Calculated properties

| Crystal | Space group | Case | Functional | Cell volume per atom [A^3/atom] | measured |
|---|---|---|---|---|---|
| CuLa2RuSb4 | P-4m2 | (100) in-plane biaxial strain of +1% | MACE-MPA-0 (machine-learned potential) | 25.7 | - |
| ζ′-Au5Sn | - | (10-10) in-plane biaxial strain of +1.6% | r2SCAN | 18.6 | unstrained Au5Sn (R32): volume = 17.88 Å³/atom (diffraction) |